{"compound": "BaInSiH", "space_group": "R-3m, No. 166", "method": "r2SCAN+rVV10", "average volume per atom [A^3/atom]": 24.1}
{"compound": "Ba2AuI2", "space_group": "P-3m1, No. 164", "method": "vdW-DF-cx", "average volume per atom [A^3/atom]": 44.1}
{"compound": "La2Tl", "space_group": "I4/mmm, No. 139", "method": "PBE", "average volume per atom [A^3/atom]": 35.0}
{"compound": "CuAu-ordered GaAlAs2", "space_group": "P-4m2", "method": "HSE06+D3", "average volume per atom [A^3/atom]": 22.1}
{"compound": "LaNiGa3", "space_group": "I4mm, No. 107", "method": "r2SCAN", "average volume per atom [A^3/atom]": 18.7}
{"compound": "Na2ThP2", "space_group": "P-3m1, No. 164", "method": "r2SCAN", "average volume per atom [A^3/atom]": 24.6}
{"compound": "SrPtSi", "space_group": "P213, No. 198", "method": "r2SCAN", "average volume per atom [A^3/atom]": 23.0}
{"compound": "tetragonal lanthanum oxychloride", "space_group": "P4/nmm, No. 129", "method": "r2SCAN", "average volume per atom [A^3/atom]": 19.6, "lab value": "volume 19.47 Å³/atom (293 K, diffraction)"}
{"compound": "Tl2HgSnS4", "space_group": "I-42m, No. 121", "method": "r2SCAN+rVV10", "average volume per atom [A^3/atom]": 25.5}
{"compound": "ordered Rb0.25K0.75Se", "space_group": "C2, No. 5", "method": "r2SCAN+rVV10", "average volume per atom [A^3/atom]": 34.0}
{"compound": "ThMg", "space_group": "Pm-3m, No. 221", "method": "r2SCAN", "average volume per atom [A^3/atom]": 28.5}
{"compound": "BaAcAl6", "space_group": "Amm2, No. 38", "method": "r2SCAN", "average volume per atom [A^3/atom]": 25.2}
{"compound": "LaRh2B2C", "space_group": "I4/mmm", "method": "r2SCAN", "average volume per atom [A^3/atom]": 13.0}
{"compound": "NaLiPtGa", "space_group": "F-43m, No. 216", "method": "r2SCAN+rVV10", "average volume per atom [A^3/atom]": 15.3}
{"compound": "Zr2CuSbP2", "space_group": "R3m, No. 160", "method": "r2SCAN", "average volume per atom [A^3/atom]": 19.8}
{"compound": "AcCu5", "space_group": "Cmcm, No. 63", "method": "r2SCAN", "average volume per atom [A^3/atom]": 16.6}
{"compound": "SrIr2Ge2", "space_group": "I4/mmm, No. 139", "method": "r2SCAN+rVV10", "average volume per atom [A^3/atom]": 18.8}
{"compound": "I-copper tungsten sulfide", "method": "r2SCAN+rVV10", "average volume per atom [A^3/atom]": 21.0}
{"compound": "Gd2SnI2", "space_group": "P-3m1, No. 164", "method": "HSE06+D3", "average volume per atom [A^3/atom]": 34.3}
{"compound": "Ba2CuNiN2", "space_group": "Pmmm", "method": "r2SCAN", "average volume per atom [A^3/atom]": 19.0}
{"compound": "ordered AlTe0.5Se0.5", "space_group": "P-3m1, No. 164", "method": "HSE06+D3", "average volume per atom [A^3/atom]": 26.8}
{"compound": "Pr2MgNi2", "space_group": "P4/mbm, No. 127", "method": "r2SCAN", "average volume per atom [A^3/atom]": 22.1}
{"compound": "Zn(OH)2", "space_group": "Cmc21", "method": "r2SCAN+rVV10", "average volume per atom [A^3/atom]": 8.1, "lab value": "Zn(OH)2 (P212121): volume 10.65 Å³/atom (5 K, diffraction)"}
{"compound": "L21 Ru2VSi", "method": "PBE", "average volume per atom [A^3/atom]": 13.1}
{"compound": "SrAlSiN3", "space_group": "Cc, No. 9", "method": "r2SCAN", "average volume per atom [A^3/atom]": 12.2}
{"compound": "Zr2HSe", "space_group": "P3m1, No. 156", "method": "BEEF-vdW", "average volume per atom [A^3/atom]": 17.1}
{"compound": "K3MoO4(OH)", "space_group": "Cc, No. 9", "method": "r2SCAN", "average volume per atom [A^3/atom]": 16.7}
{"compound": "KBiF6 (potassium hexafluorobismuthate)", "space_group": "R-3m, No. 166", "method": "r2SCAN", "average volume per atom [A^3/atom]": 16.3, "lab value": "KBiF6 (P-4c2): volume 17.33 Å³/atom (diffraction)"}
{"compound": "BaSrFe2O6", "space_group": "R-3m, No. 166", "method": "r2SCAN+U", "average volume per atom [A^3/atom]": 12.6}
{"compound": "ThU3Re8", "space_group": "Cm", "method": "r2SCAN", "average volume per atom [A^3/atom]": 18.6}
{"compound": "SrCoN", "space_group": "P42/mmc, No. 131", "method": "r2SCAN+rVV10", "average volume per atom [A^3/atom]": 16.7}
{"compound": "Cs2YbI4", "space_group": "Cmce, No. 64", "system": "spin polarisation off", "method": "r2SCAN+rVV10", "average volume per atom [A^3/atom]": 49.5}